Calculated properties

Crystal	Space group	System	Functional	Remark	Result	observed
Cs$_4$LiFeBr$_8$	#123	neutral Cs vacancy, 28-site supercell, all Δμ = 0 relative to the elemental phases	WC	doubtful: it includes the strain energy of another functional's geometry	defect formation energy 4.79 eV	-
NbPSe	#71	-	DFT (LDA)	doubtful: it includes the strain energy of another functional's geometry	energy of formation -0.83 eV per atom	-
Mg2La	I41/amd	-	PBE+U	-	density of states within about 0.4 eV of the Fermi level 1.029 states/eV per atom	-
Co$_2$NiCu	#12	-	LAK	doubtful: it includes the strain energy of another functional's geometry	energy of mixing from Ni3Cu and Co3Cu in the R-3m structure 18.43 meV/atom	-
In$_2$MnFeO$_6$	#187	-	DFT-r2SCAN	not the ground state	density of states within about 0.4 eV of the Fermi level 0.079 states/eV per atom; spin polarisation near the Fermi level -30.06 %; largest spin moment on one atom 3.816 μB	-
Sc$_3$Y$_2$N$_5$	#139	(110) surface, 9.4-Å-thick slab	r2SCAN+D3(BJ)-ATM	-	electron affinity 2.85 eV	-
CoCuSbAs	#156	(11-20) surface, 7.6-Å-thick slab	DFT-PBE	doubtful: it includes the strain energy of another functional's geometry	surface energy 0.94 J/m²	-
NiCuAl$_2$	#123	(110) surface, 8.2-Å-thick slab	DFT-PBEsol	-	surface energy 1.51 J/m²	-
W2Se3S	Cm	sheet, 2 layers	PBE+D3(BJ)	-	calculated smallest direct gap 1.259 eV	-
Fe2CoPd	P4/mmm	(110) surface, 7.8 Å film	DFT-PBE	-	work function 4.63 eV	-
silicon phosphide	-	neutral P vacancy (site 2 of 3) in a sheet, 36 atoms/cell	DFT (LDA)	doubtful	calculated widest gap near the Fermi level 0.448 eV	-
B1 hafnium nitride	-	C substituting for N, substitution level 1/16	DFT (LDA)	doubtful: it includes the strain energy of another functional's geometry	substitution energy 1.87 eV	-
SnGeO$_4$	#14	(010) surface, 9.4-Å-thick slab	PBE+D3(BJ)	-	ionization potential 7.97 eV	-
SnSi$_2$Ge$_3$	#156	Sb substituting for Ge (next to 3 Si and 1 Sn), 16.7% Sb-doped	DFT-PBE	-	density of states within about 0.4 eV of the Fermi level 0.285 states/eV per atom	-
Ta$_3$Ge$_5$Si	#5	-	DFT-r2SCAN	-	density of states within about 0.2 eV of the Fermi level 0.341 states/eV per atom	-
lithium hexafluorohafnate	#162	(10-10) surface, 17.2-Å-thick slab	DFT-PBE	doubtful: it includes the strain energy of another functional's geometry	surface energy 0.30 J/m²	-
chalcopyrite copper gallium diselenide	-	neutral Cu vacancy, 32 atoms/cell	DFT (LDA)	-	mean outward shift of the defect site's first shell of neighbours -0.141 Å; largest shift of a host atom 0.146 Å	-
rock-salt tin telluride	#225	-	DFT-PBEsol	-	lattice constant a 6.277 Å	a = 6.321 Å (rock salt, powder X-ray diffraction)
NbWO4	Cmmm	(010) surface, 14.1 Å film	DFT-PBEsol	-	mean distance to the nearest neighbour 1.963 Å; distance between the film's outermost nuclei 13.74 Å; shortest distance between two atoms 1.869 Å	-
ThAu$_2$Al$_2$	#67	Ag substituting for Au (5-fold site), substitution level 1/12	r2SCAN+D3(BJ)	-	substitution energy 1.34 eV	-
NbMoSe$_4$	#51	-	r2SCAN+D3(BJ)	-	lattice constant a 12.84 Å; lattice constant b 3.385 Å; lattice constant c 5.866 Å	-
CdHgSe$_2$	#156	(11-20) surface, 8.7-Å-thick slab	DFT-PBE	-	ionization potential 5.59 eV	-
Al3PAs2	I-4m2	-	revPBE	doubtful	mean electron mass 0.33 electron masses	-
Zr$_2$WMoAl$_{12}$	#47	-	EAM (force field)	doubtful: it relaxed to a cell whose proportions differ from the given one's by over 8%	elastic Debye temperature 217.1 K	-
Al$_2$B$_3$As$_5$	#160	(11-20) surface, 5.4-Å-thick slab	DFT-PBEsol	-	electron affinity 4.47 eV	-
hafnium silicate	#51	-	RPBE	doubtful: it includes the strain energy of another functional's geometry	energy of formation -2.94 eV per atom	HfSiO4 (hafnon (zircon structure), I41/amd): formation enthalpy = -2050.6 kJ/mol (298 K, drop solution calorimetry)
Hf2GeSiO8	C2	Nb substituting for Hf (site 2 of 2), 1 in 4	DFT-r2SCAN	-	lattice constant a 6.767 Å; lattice constant b 10.36 Å; lattice constant c 4.785 Å; mean distance from the doped site to its 8 nearest neighbours 2.173 Å; change in volume per atom -0.590 %	-
ZrTi$_3$Te$_4$P$_2$	-	neutral Ti vacancy (site 3 of 3) in a sheet, 20 atoms/cell	DFT-PBEsol	-	height between the outermost atoms 6.643 Å; mean outward shift of the defect site's first shell of neighbours 0.069 Å; largest shift of a host atom 0.648 Å	-
MnP-type nickel monosilicide	#62	(001) surface, 11.2-Å-thick slab	DFT-PBE	-	mean distance to the nearest neighbour 2.283 Å; distance between the film's outermost nuclei 9.778 Å; shortest distance between two atoms 2.254 Å	-
HfMoN$_2$O$_2$	#12	(110) surface, 11.2-Å-thick slab	DFT-r2SCAN	-	mean distance to the nearest neighbour 1.863 Å; distance between the film's outermost nuclei 10.47 Å; shortest distance between two atoms 1.701 Å	-
V$_3$Sb$_2$	#166	-	PET-MAD-S 1.6 (machine-learned potential)	-	volume 17.8 Å³ per atom	-
KBiS2	P4/mmm	(110) surface, 14.8 Å film	SevenNet-0 (machine-learned potential)	-	surface energy -0.09 J/m²	-